Computed values

| Crystal | Space group | Theory | Volume [Å³/atom] | experiment |
|---|---|---|---|---|
| NiGaF5 | Immm | r2SCAN+U | 12.3 | - |
| strontium indium ruthenium oxide (SrInRuO5) | C2/c | DFT (r2SCAN) | 14.7 | - |
| BaLa5Ir3 | P21/m | DFT (r2SCAN) | 33.6 | - |
| CaMg(BO3)F | Pnma | DFT (r2SCAN) | 11.2 | - |
| manganese lead arsenide (Mn2PbAs2) | I4/mmm | DFT (r2SCAN) | 21.6 | - |
| scandium iron silicide (Sc2Fe3Si3) | Cmcm | DFT (r2SCAN) | 14.7 | - |
| Mo2Be17 | P63/mmc | DFT (r2SCAN) | 8.5 | - |
| NbS | P-6m2 | DFT (r2SCAN) | 15.6 | volume = 15.55 Å³/atom (diffraction) |